DFT results

Task: estimate the PBEsol + spin-orbit coupling result for cubic ScRhSb [No. 216].
Answer: electron-phonon coupling parameter λep 0.43, Σλ_ν/λ for the three lowest phonon branches (ν = 1–3) 35 %, critical temperature for superconductivity 0.52 K, Tc (anisotropic) 0.54 K, critical temperature Tc estimated with McMillan's equation 0.60 K and Allen-Dynes superconducting critical temperature 0.61 K

Task: estimate the PBEsol + spin-orbit coupling result for Ta2Te [P4/nmm].
Answer: electron-phonon coupling parameter λep 0.63, Σλ_ν/λ for the three lowest phonon branches (ν = 1–3) 39 %, critical temperature for superconductivity 2.4 K, Tc (anisotropic) 2.7 K, critical temperature Tc estimated with McMillan's equation 2.7 K and Allen-Dynes superconducting critical temperature 2.8 K

Q: What does DFT (r2SCAN) give for Y4PtGa12 [Im-3m]?
A: The electron-phonon coupling parameter λep is 0.34, the Σλ_ν/λ for the three lowest phonon branches (ν = 1–3) is 14 %, the critical temperature for superconductivity is 0.00 K, the Tc (anisotropic) is 0.00 K, the electronic heat capacity coefficient renormalised by electron-phonon coupling is 12 mJ/(K² mol of formula units) and the DOS at EF summed over both spin channels is 0.22 per eV per atom.

Q: What does DFT (r2SCAN) give for tetragonal HfRh4Zn2In [No. 123]?
A: The electron-phonon coupling parameter λep is 0.09, the Σλ_ν/λ for the three lowest phonon branches (ν = 1–3) is 28 %, the critical temperature for superconductivity is 0.00 K, the Tc (anisotropic) is 0.00 K, the electronic heat capacity coefficient renormalised by electron-phonon coupling is 3.7 mJ/(K² mol of formula units) and the DOS at EF summed over both spin channels is 0.18 per eV per atom.

Q: What does DFT (r2SCAN) give for orthorhombic NdIrIn2 [No. 63]?
A: The electron-phonon coupling parameter λep is 0.53, the Σλ_ν/λ for the three lowest phonon branches (ν = 1–3) is 30 %, the superconducting Tc without 4f moments is 0.88 K, the superconducting critical temperature Tc in anisotropic theory with 4f magnetism ignored is 0.99 K, the Tc (McMillan, no 4f moments) is 1.0 K and the Allen–Dynes Tc neglecting 4f magnetic moments is 1.0 K.

Task: estimate the PBEsol + spin-orbit coupling result for hexagonal BaPt [No. 194].
Answer: electron-phonon coupling parameter λep 0.13, Σλ_ν/λ for the three lowest phonon branches (ν = 1–3) 40 %, critical temperature for superconductivity 0.00 K, Tc (anisotropic) 0.00 K, electronic heat capacity coefficient renormalised by electron-phonon coupling 1.2 mJ/(K² mol of formula units) and DOS at EF summed over both spin channels 0.23 per eV per atom

Task: estimate the DFT (r2SCAN) result for TbGa3 [P63/mmc].
Answer: electron-phonon coupling parameter λep 0.35, Σλ_ν/λ for the three lowest phonon branches (ν = 1–3) 20 %, superconducting Tc without 4f moments 0.00 K, superconducting critical temperature Tc in anisotropic theory with 4f magnetism ignored 0.00 K, electronic heat capacity coefficient renormalised by electron-phonon coupling 3.1 mJ/(K² mol of formula units) and DOS at EF summed over both spin channels 0.24 per eV per atom

Task: estimate the DFT (r2SCAN) result for Ti3Al [P63/mmc].
Answer: electron-phonon coupling parameter λep 0.22, Σλ_ν/λ for the three lowest phonon branches (ν = 1–3) 21 %, critical temperature for superconductivity 0.00 K, Tc (anisotropic) 0.00 K, electronic heat capacity coefficient renormalised by electron-phonon coupling 5.6 mJ/(K² mol of formula units) and DOS at EF summed over both spin channels 0.48 per eV per atom

Q: What does DFT (r2SCAN) give for tetragonal SrNiSn3 [No. 107]?
A: The electron-phonon coupling parameter λep is 0.33, the Σλ_ν/λ for the three lowest phonon branches (ν = 1–3) is 28 %, the critical temperature for superconductivity is 0.00 K, the Tc (anisotropic) is 0.00 K, the electronic heat capacity coefficient renormalised by electron-phonon coupling is 5.6 mJ/(K² mol of formula units) and the DOS at EF summed over both spin channels is 0.35 per eV per atom.
When SrNiSn3 (I4mm) is measured, the superconducting temperature is 5 K.

Q: What does PBEsol + spin-orbit coupling give for Hf2TlC [P63/mmc]?
A: The electron-phonon coupling parameter λep is 0.15, the Σλ_ν/λ for the three lowest phonon branches (ν = 1–3) is 14 %, the critical temperature for superconductivity is 0.00 K, the Tc (anisotropic) is 0.00 K, the electronic heat capacity coefficient renormalised by electron-phonon coupling is 2.5 mJ/(K² mol of formula units) and the DOS at EF summed over both spin channels is 0.23 per eV per atom.

Task: estimate the PBEsol + spin-orbit coupling result for BaPtGe [P213].
Answer: electron-phonon coupling parameter λep 0.20, Σλ_ν/λ for the three lowest phonon branches (ν = 1–3) 16 %, critical temperature for superconductivity 0.00 K, Tc (anisotropic) 0.00 K, electronic heat capacity coefficient renormalised by electron-phonon coupling 1.9 mJ/(K² mol of formula units) and DOS at EF summed over both spin channels 0.22 per eV per atom

Q: What does DFT (r2SCAN) give for SrBe13 [Fm-3c]?
A: The electron-phonon coupling parameter λep is 0.18, the Σλ_ν/λ for the three lowest phonon branches (ν = 1–3) is 4 %, the critical temperature for superconductivity is 0.00 K, the Tc (anisotropic) is 0.00 K, the electronic heat capacity coefficient renormalised by electron-phonon coupling is 3.9 mJ/(K² mol of formula units) and the DOS at EF summed over both spin channels is 0.10 per eV per atom.

Q: What does DFT (r2SCAN) give for orthorhombic HoZn2 [No. 74]?
A: The electron-phonon coupling parameter λep is 0.45, the Σλ_ν/λ for the three lowest phonon branches (ν = 1–3) is 30 %, the superconducting Tc without 4f moments is 0.45 K, the superconducting critical temperature Tc in anisotropic theory with 4f magnetism ignored is 0.46 K, the Tc (McMillan, no 4f moments) is 0.51 K and the Allen–Dynes Tc neglecting 4f magnetic moments is 0.52 K.

Q: What does DFT (r2SCAN) give for Ti2SnC MAX phase?
A: The electron-phonon coupling parameter λep is 0.27, the Σλ_ν/λ for the three lowest phonon branches (ν = 1–3) is 14 %, the critical temperature for superconductivity is 0.00 K, the Tc (anisotropic) is 0.00 K, the electronic heat capacity coefficient renormalised by electron-phonon coupling is 5.0 mJ/(K² mol of formula units) and the DOS at EF summed over both spin channels is 0.41 per eV per atom.

Q: What does DFT (r2SCAN) give for CrB-type ThPt?
A: The electron-phonon coupling parameter λep is 0.35, the Σλ_ν/λ for the three lowest phonon branches (ν = 1–3) is 49 %, the critical temperature for superconductivity is 0.00 K, the Tc (anisotropic) is 0.00 K, the electronic heat capacity coefficient renormalised by electron-phonon coupling is 4.0 mJ/(K² mol of formula units) and the DOS at EF summed over both spin channels is 0.63 per eV per atom.
When it is measured, the superconducting temperature is 0.44 K (B_f).

Task: estimate the DFT (r2SCAN) result for tetragonal CaNiRuB2 [No. 119].
Answer: electron-phonon coupling parameter λep 0.17, Σλ_ν/λ for the three lowest phonon branches (ν = 1–3) 43 %, critical temperature for superconductivity 0.00 K, Tc (anisotropic) 0.00 K, electronic heat capacity coefficient renormalised by electron-phonon coupling 1.9 mJ/(K² mol of formula units) and DOS at EF summed over both spin channels 0.13 per eV per atom

Task: estimate the DFT (r2SCAN) result for tetragonal LaRu2As2 [No. 139].
Answer: electron-phonon coupling parameter λep 1.43, Σλ_ν/λ for the three lowest phonon branches (ν = 1–3) 81 %, critical temperature for superconductivity 6.2 K, Tc (anisotropic) 6.8 K, critical temperature Tc estimated with McMillan's equation 6.1 K and Allen-Dynes superconducting critical temperature 6.8 K
Measurements on LaRu2As2 (I4/mmm) find a superconducting temperature of 7 K (the onset of the transition, by magnetic susceptibility, on a polycrystal).

Task: estimate the DFT (r2SCAN) result for hexagonal LuNiAl [No. 189].
Answer: electron-phonon coupling parameter λep 0.41, Σλ_ν/λ for the three lowest phonon branches (ν = 1–3) 27 %, critical temperature for superconductivity 0.30 K, Tc (anisotropic) 0.34 K, critical temperature Tc estimated with McMillan's equation 0.36 K and Allen-Dynes superconducting critical temperature 0.37 K

Task: estimate the DFT (r2SCAN) result for tetragonal TiGeSb [No. 129].
Answer: electron-phonon coupling parameter λep 0.34, Σλ_ν/λ for the three lowest phonon branches (ν = 1–3) 24 %, critical temperature for superconductivity 0.00 K, Tc (anisotropic) 0.00 K, electronic heat capacity coefficient renormalised by electron-phonon coupling 3.9 mJ/(K² mol of formula units) and DOS at EF summed over both spin channels 0.41 per eV per atom

Task: estimate the PBEsol + spin-orbit coupling result for cubic Pd3Te4 [No. 227].
Answer: electron-phonon coupling parameter λep 0.47, Σλ_ν/λ for the three lowest phonon branches (ν = 1–3) 21 %, critical temperature for superconductivity 0.51 K, Tc (anisotropic) 0.58 K, critical temperature Tc estimated with McMillan's equation 0.62 K and Allen-Dynes superconducting critical temperature 0.63 K
In experiments on Pd1.5Te2 (alloy), the superconducting temperature is 2.21 K.

Task: estimate the DFT (r2SCAN) result for Ti2SbP [P63/mmc].
Answer: electron-phonon coupling parameter λep 0.14, Σλ_ν/λ for the three lowest phonon branches (ν = 1–3) 10 %, critical temperature for superconductivity 0.00 K, Tc (anisotropic) 0.00 K, electronic heat capacity coefficient renormalised by electron-phonon coupling 3.5 mJ/(K² mol of formula units) and DOS at EF summed over both spin channels 0.32 per eV per atom

Q: What does PBEsol + spin-orbit coupling give for Ir2GaAl [P4/mmm]?
A: The electron-phonon coupling parameter λep is 0.19, the Σλ_ν/λ for the three lowest phonon branches (ν = 1–3) is 71 %, the critical temperature for superconductivity is 0.00 K, the Tc (anisotropic) is 0.00 K, the electronic heat capacity coefficient renormalised by electron-phonon coupling is 2.8 mJ/(K² mol of formula units) and the DOS at EF summed over both spin channels is 0.25 per eV per atom.

Q: What does DFT (r2SCAN) give for cubic Rh6SnSb [No. 225]?
A: The electron-phonon coupling parameter λep is 0.46, the Σλ_ν/λ for the three lowest phonon branches (ν = 1–3) is 16 %, the critical temperature for superconductivity is 0.79 K, the Tc (anisotropic) is 2.8 K, the critical temperature Tc estimated with McMillan's equation is 0.88 K and the Allen-Dynes superconducting critical temperature is 0.90 K.

Task: estimate the DFT (r2SCAN) result for orthorhombic HoNiGe3 [No. 65].
Answer: electron-phonon coupling parameter λep 0.46, Σλ_ν/λ for the three lowest phonon branches (ν = 1–3) 17 %, superconducting Tc without 4f moments 0.58 K, superconducting critical temperature Tc in anisotropic theory with 4f magnetism ignored 0.88 K, Tc (McMillan, no 4f moments) 0.66 K and Allen–Dynes Tc neglecting 4f magnetic moments 0.67 K